Simulation summary

Q: What does PBEsol give for SrCa2PbTe4 (P2/m)?
A: The computed widest gap near the Fermi level is 1.896 eV and the computed gap between filled and empty levels is 1.896 eV.

Q: What does r²SCAN give for a substitutional Hg impurity at the Cd site (Hg_{Cd}) in Cu2CdGeS2Se2 (C2) (1 in 4)?
A: The computed widest gap near the Fermi level is 0.317 eV and the computed gap between filled and empty levels is 0.317 eV.

Q: What does r²SCAN+rVV10 give for a substitutional Sb impurity at the Bi site (Sb_{Bi}) in kusachiite (copper bismuth oxide) (1 in 8) (remark: not the ground state)?
A: The computed widest gap near the Fermi level is 0.687 eV and the computed gap between filled and empty levels is 0.687 eV.
Experimentally, Bi2CuO4 (P4/ncc) has a band gap of 1.8 eV (p-type).

Task: estimate the HSE06 result for a neutral Na vacancy (V_{Na}) (site 2 of 2) in Na2InBiI6 (R3) (40-atom cell).
Answer: computed widest gap near the Fermi level 1.760 eV and computed gap between filled and empty levels 0.000 eV

Q: What does HSE06 give for a neutral Sn vacancy (V_{Sn}) in SnSi5C6 (Pmm2) (48-atom cell)?
A: The computed widest gap near the Fermi level is 1.643 eV, the computed gap between filled and empty levels is 1.643 eV, the net spin moment of the cell is 2 μB and the largest spin moment on one atom is 0.495 μB.

Task: estimate the rVV10 result for Cl at a substitutional site (Cl_{C}) in rhombohedral graphite (carbon) (1 in 50) (remark: doubtful: the moment doesn't fit the electron count, so bands are partly filled on this k-mesh).
Answer: computed widest gap near the Fermi level 0.308 eV and computed gap between filled and empty levels 0.000 eV
In the lab, undoped C (diamond, Fd-3m) shows a band gap of 5.4 eV (300 K).

Task: estimate the RS-DDH result for a substitutional Sn impurity at the P site (Sn_{P}) in Cs3BP2 (C2/c) (1 in 8) (remark: doubtful).
Answer: computed widest gap near the Fermi level 1.301 eV

Q: What does HSE06 give for SrSnGeO5 (C2/c)?
A: The computed widest gap near the Fermi level is 4.348 eV and the computed gap between filled and empty levels is 4.348 eV.

Q: What does rVV10 give for a neutral Te vacancy (V_{Te}) (site 2 of 2) in Al2Te2ClI (Cm) (36-atom cell)?
A: The computed widest gap near the Fermi level is 1.246 eV and the computed gap between filled and empty levels is 1.246 eV.

Task: estimate the HSE06 result for a substitutional Ge impurity at the Sb site (Ge_{Sb}) in K2Li4AsSb (Pmm2) (1 in 4) (remark: doubtful).
Answer: computed widest gap near the Fermi level 0.586 eV

Task: estimate the HSE06 result for a neutral Be vacancy (V_{Be}) in BeZnTe2 (P-4m2) (32-atom cell) (remark: doubtful: the run may have ended in a false, metastable or unconverged electronic or spin state).
Answer: computed widest gap near the Fermi level 2.314 eV, net spin moment of the cell 0.250 μB and largest spin moment on one atom 0.028 μB

Task: estimate the HSE03 result for a neutral I vacancy (V_{I}) (5-fold site) in rubidium hexaiodopalladate (Rb2PdI6) (I4/m) (36-atom cell) (remark: doubtful).
Answer: computed widest gap near the Fermi level 0.598 eV and computed gap between filled and empty levels 0.598 eV

Task: estimate the LAK result for a substitutional Te impurity at the Ge site (Te_{Ge}) in rutile germania (P42/mnm) (6.25% Te).
Answer: computed widest gap near the Fermi level 1.423 eV and computed gap between filled and empty levels 1.423 eV
In experiments on undoped GeO2 (rutile, P42/mnm), the band gap is 4.68 eV.

Q: What does PBEsol+U give for SrTa4O11 (P6322)?
A: The computed widest gap near the Fermi level is 3.559 eV and the computed gap between filled and empty levels is 3.559 eV.

Q: What does rev-vdW-DF2 give for a neutral Se vacancy (V_{Se}) (site 2 of 4) in Se2S (P1) (36-atom cell)?
A: The computed widest gap near the Fermi level is 0.992 eV and the computed gap between filled and empty levels is 0.992 eV.

Task: estimate the r²SCAN result for a substitutional Ce impurity at the vanadium site (Ce_{V}) in palmierite-type strontium orthovanadate (1 in 4).
Answer: computed widest gap near the Fermi level 2.077 eV and computed gap between filled and empty levels 0.000 eV
In experiments on undoped Sr3V2O8 (R-3m), the band gap is 3.75 eV (powder, UV-vis diffuse reflectance).

Q: What does HISS give for a nanosheet of AsP?
A: The computed widest gap near the Fermi level is 2.805 eV and the computed gap between filled and empty levels is 2.805 eV.

Q: What does HSE06 give for a neutral F interstitial (F_{i}) in Cs2Tl3Br5 (C2/m) (30-atom cell)?
A: The computed widest gap near the Fermi level is 3.457 eV and the computed gap between filled and empty levels is 0.000 eV.

Q: What does HSE06 give for MgCd2ZnTe4 (R3m)?
A: The computed widest gap near the Fermi level is 1.851 eV and the computed gap between filled and empty levels is 1.851 eV.

Q: What does LDA give for CdZn3S2Te2 (P-4m2)?
A: The computed widest gap near the Fermi level is 0.678 eV and the computed gap between filled and empty levels is 0.678 eV.

Q: What does HSE06 give for a substitutional Cr impurity at the Ni site (Cr_{Ni}) in Ni2VPO7 (Cm) (1 in 6)?
A: The computed widest gap near the Fermi level is 2.340 eV, the computed gap between filled and empty levels is 2.340 eV and the net spin moment of the cell is 14 μB.

Q: What does DD-RSH-CAM give for a substitutional Se impurity at the O site (Se_{O}) in Ra2ScSbO6 (Fm-3m) (4.17% Se)?
A: The computed widest gap near the Fermi level is 4.929 eV and the computed gap between filled and empty levels is 4.929 eV.

Task: estimate the HISS result for P substituting for S in a sheet of MoSSe (1 in 12).
Answer: computed widest gap near the Fermi level 0.955 eV, computed gap between filled and empty levels 0.952 eV, net spin moment of the cell 1 μB and largest spin moment on one atom 0.293 μB

Task: estimate the PBE0 result for a substitutional As impurity at the S site (As_{S}) (site 2 of 2) in Cd3Zn3S2Se4 (Cm) (1 in 6).
Answer: computed widest gap near the Fermi level 1.214 eV, net spin moment of the cell 1 μB and largest spin moment on one atom 0.282 μB